{"compound": "Pb4SnSe3Te2", "space_group": "I4mm", "system": "-1% (001) biaxial strain", "method": "MS2", "calculated smallest direct gap [eV]": 0.429}
{"compound": "Ba2IrN6", "space_group": "Fm-3m", "method": "MACE-MPA-0 (machine-learned potential)", "remark": "without LO-TO splitting", "highest zone-center phonon frequency [cm⁻¹]": 649}
{"compound": "LaMnNP", "space_group": "P4/nmm", "method": "DFT (LDA)", "remark": "doubtful", "volume [Å³ per atom]": 14.1}
{"compound": "BaZrPbO5", "space_group": "C2/c", "method": "N12-SX", "calculated band gap [eV]": 2.72}
{"compound": "Pb2SiS4", "space_group": "Ama2", "method": "DFT (PBEsol)", "volume [Å³ per atom]": 23.9, "observed": "Pb2SiS4 (P21/c): volume 24.43 Å³/atom (diffraction)"}
{"compound": "Au5In2Sn2", "space_group": "P-3m1", "method": "PBEsol+D3(BJ)", "density of states within about 0.2 eV of the Fermi level [states/eV per atom]": 0.309}
{"compound": "PuF3", "space_group": "P63/mmc", "system": "+2.4% axial strain in the [11-20] direction", "method": "DFT (PBEsol)", "mean transverse strain [%]": -0.712}
{"compound": "W3S2", "space_group": "I4/mmm", "system": "constrained to the Nb3S2 lattice", "method": "hybrid DFT (HSE06)", "calculated band gap [eV]": 0.00}
{"compound": "ordered Mg0.25Zn0.75O", "space_group": "Pm", "method": "DFT (PBEsol)", "lattice constant a [Å]": 5.193, "lattice constant b [Å]": 3.256, "lattice constant c [Å]": 5.609, "density [g/cm³]": 4.979, "mean distance to the nearest neighbour [Å]": 1.971, "β of the conventional cell [°]": 90.00}
{"compound": "CdCrRh4Ga2", "space_group": "P4/mmm", "method": "HISS", "net magnetic moment [μB per atom]": 0.00}
{"compound": "Ag2HgSiS2Te2", "space_group": "C2", "method": "PET-MAD-S 1.6 (machine-learned potential)", "remark": "without LO-TO splitting", "highest zone-center phonon frequency [cm⁻¹]": 490}
{"compound": "Ag2CdGeTe4", "space_group": "I-42m", "method": "DFT (r2SCAN)", "lattice constant a [Å]": 6.362, "lattice constant c [Å]": 12.74, "density [g/cm³]": 5.869, "mean distance to the nearest neighbour [Å]": 2.693, "shortest distance from Te to its first shell of neighbours [Å]": 2.627, "longest distance from Te to its first shell of neighbours [Å]": 2.878}
{"compound": "Nb2VSi2", "space_group": "P4/mbm", "method": "DFT (r2SCAN)", "remark": "doubtful: two programs disagree under PBEsol", "extinction coefficient at 589 nm": 3.028}
{"compound": "B19 TiAu martensite", "system": "under 2.5 GPa pressure", "method": "DFT (r2SCAN)", "remark": "doubtful", "net magnetic moment [μB per atom]": 0.54}
{"compound": "Bi3SbSeTe5", "space_group": "Pm", "method": "rev-vdW-DF2", "remark": "doubtful: the gap is so narrow that the bands may be crossed or inverted", "calculated band gap [eV]": 0.10}
{"compound": "Hf4SnS7Se3", "space_group": "P3m1", "method": "DFT (LDA)", "remark": "doubtful: it includes the strain energy of another functional's geometry", "formation energy [eV per atom]": -1.36}